Calculated properties

DFT (r2SCAN) predicts that trigonal ordered Hf1.5Zr0.5BiP in P3m1 has an atomic volume of 21.4 Å^3/atom.

DFT (PBEsol) gives rhombohedral Mo2Cr3Fe in R-3m an atomic volume of 12.4 Å^3/atom.

DFT (PBEsol) predicts that In5GaAsPSb4 in Cm has an atomic volume of 30.8 Å^3/atom.

r2SCAN+D3(BJ) predicts that monoclinic TiSn4S5Se5 in Cm has an atomic volume of 24.1 Å^3/atom.

SG4 predicts that orthorhombic ordered Rb2KAs0.75P0.25 in Imm2 has an atomic volume of 39.6 Å^3/atom.

optB88-vdW predicts that monoclinic CaP2 in P21/m has an atomic volume of 20.6 Å^3/atom.

hybrid DFT (HSE06) predicts that Mg5STeSe3 in Cm has an atomic volume of 26.8 Å^3/atom.

rigid-ion Morse (force field) predicts that hexagonal tin dioxide (SnO2) in P63/mmc has an atomic volume of 29.0 Å^3/atom. In experiments on SnO2 (P42/mnm), the volume is 11.92 Å³/atom (diffraction).

DFT (r2SCAN) gives monoclinic ordered In0.5Ga0.25Al0.25P0.5As0.5 in C2 an atomic volume of 24.1 Å^3/atom.

PET-OMat-S (machine-learned potential) predicts that tetragonal ordered TaMo0.25W0.75N in I4mm has an atomic volume of 12.6 Å^3/atom.

DFT (r2SCAN) predicts that orthorhombic AgCu2GaS4 in Pmn21 has an atomic volume of 19.3 Å^3/atom.

DFT (r2SCAN) gives orthorhombic Ge3C in Imm2 an atomic volume of 17.0 Å^3/atom.

DFT (LDA) predicts that hexagonal scandium monoselenide (ScSe) in P63/mmc has an atomic volume of 19.4 Å^3/atom. Experiment gives ScSe (Fm-3m) a volume of 20.09 Å³/atom (diffraction).

hybrid DFT (HSE06) gives tetragonal ordered Cd0.2Zn0.8O in I4/mmm an atomic volume of 10.6 Å^3/atom.

DFT (LDA) gives cubic ordered Al0.75Ga0.25As in P-43m an atomic volume of 22.4 Å^3/atom.

PET-OMat-S (machine-learned potential) predicts that tetragonal Nb2CoIr5 in I4/mmm has an atomic volume of 14.7 Å^3/atom.

DFT (PBEsol) gives tetragonal HfMn4As2 in P42/mnm an atomic volume of 12.9 Å^3/atom.

PET-MAD-S 1.6 (machine-learned potential) predicts that hexagonal tantalum disilicide has an atomic volume of 14.2 Å^3/atom. Experiment gives TaSi2 (P6422) a volume of 14.47 Å³/atom (diffraction).

hybrid DFT (HSE06) predicts that Sr5SnS6 in C2/m has an atomic volume of 27.2 Å^3/atom.

DFT (PBEsol) predicts that rhombohedral Co3Pd2Ni3 in R3m has an atomic volume of 11.6 Å^3/atom.

AM05 predicts that orthorhombic Ga6N2As3Sb in Pmm2 has an atomic volume of 19.4 Å^3/atom.

DFT (r2SCAN) predicts that rhombohedral MnFeNi2 in R3m (remark: doubtful) has an atomic volume of 11.8 Å^3/atom.

hybrid DFT (HSE06) predicts that Mo2WPt6Ni3 in Cmmm has an atomic volume of 14.0 Å^3/atom.

DFT (PBEsol) predicts that Li2HfTiRh2Pb2 in P-4m2 has an atomic volume of 16.3 Å^3/atom.

DFT (r2SCAN) gives triclinic AgAu3Hg2O8 in P-1 an atomic volume of 13.2 Å^3/atom.

PET-OMat-S (machine-learned potential) gives tetragonal Ti6CoCu in I4/mmm an atomic volume of 15.4 Å^3/atom.

SevenNet-l3i5 (machine-learned potential) predicts that rhombohedral InAl4N2P3 in R3m has an atomic volume of 17.4 Å^3/atom.

SOGGA gives CsRbKCdF5 in Imm2 an atomic volume of 20.0 Å^3/atom.

PET-OMat-S (machine-learned potential) gives monoclinic ordered Sn0.25Ge0.75Se0.5Te0.5 in Cm an atomic volume of 27.4 Å^3/atom.

PET-OMat-S (machine-learned potential) gives tetragonal ZrMoCr2C2 in P4mm an atomic volume of 11.9 Å^3/atom.

rev-vdW-DF2 predicts that BiTeCl in P63mc has an atomic volume of 33.0 Å^3/atom.

DFT (r2SCAN) predicts that orthorhombic Ti3FeRu5Si3 in Imm2 has an atomic volume of 12.9 Å^3/atom.